Q: What does DFT (r2SCAN) give for KInO2 [R-3m]?
A: The volume is 14.5 Å3/atom.

Task: estimate the DFT (r2SCAN) result for FeBi2 [I4/mcm] (treated as non-magnetic).
Answer: volume 21.5 Å3/atom

Q: What does DFT (r2SCAN) give for CoNi [R-3m]?
A: The volume is 10.6 Å3/atom.

Task: estimate the DFT (r2SCAN) result for wurtzite-stannite Cu2MgSiS4.
Answer: volume 18.6 Å3/atom
Experimentally, Cu2MgSiS4 (Pmn21) has a volume of 18.83 Å³/atom (293 K, diffraction).

Task: estimate the r2SCAN+rVV10 result for KLiTe [P6_3/mmc].
Answer: volume 30.5 Å3/atom
Experiment gives KLiTe (P4/nmm) a volume of 30.12 Å³/atom (diffraction).

Q: What does DFT (r2SCAN) give for Cr3GaN [P-4m2]?
A: The volume is 12.5 Å3/atom.

Q: What does DFT (r2SCAN) give for HfBeSi [P63/mmc]?
A: The volume is 14.0 Å3/atom.

Task: estimate the DFT (r2SCAN) result for L21 Fe2NbAl.
Answer: volume 12.7 Å3/atom